Calculated properties

formula  symmetry  case  theory  remark  result  experimental value
In4Al4NAs7  R3m  -  PET-OMat-S (machine-learned potential)  -  E_form -0.28 eV atom⁻¹  -
monoclinic HgLiBr3  C2/m, monoclinic  -1% biaxial strain in the (001) plane  rVV10  -  wavenumber of the lowest-lying optical phonon at the Brillouin zone centre (negative if imaginary) 13.94 cm-1  -
rhombohedral magnesium metastannate (MgSnO3)  R-3c, rhombohedral  -  PBEsol  -  wavenumber of the lowest-lying optical phonon at the Brillouin zone centre (negative if imaginary) -211.3 cm-1; average high-frequency dielectric constant 4.157; long-wavelength index of refraction (isotropic average) 2.039; Δn (n_e − n_o) 0.053  -
tetragonal AgNiTi2  P4mm, tetragonal  -  r2SCAN  -  ρ 7.205 g/cm³; mean NN distance 2.630 angstrom; length of lattice vector a 3.085 angstrom; c-axis length 6.351 angstrom; average of the 9 shortest interatomic distances from the Ag site 2.771 angstrom  -
monoclinic MoGeO2  C2/m, monoclinic  -1% biaxial strain in the (010) plane  r2SCAN  doubtful  density of electronic states g(E) within roughly 0.2 eV on either side of the Fermi level 0.327 states/eV per atom; strain-induced change in total energy 1.776 meV/atom  -
L12 Rh3V  -  +2.4% uniaxial strain along [001]  PET-MAD-S 1.6 (machine-learned potential)  -  mean atomic volume 13.6 Å³/atom  unstrained Rh3V (Pm-3m): volume = 13.55 Å³/atom (diffraction)
trigonal Mg2CaAs2O8  P-3, trigonal  -  MACE-MPA-0 (machine-learned potential)  without LO-TO splitting  highest Γ-point phonon frequency 970 cm-1  -
SnPb3STe3  Pmm2  -  r2SCAN  -  CBM effective mass 0.23 m_e  -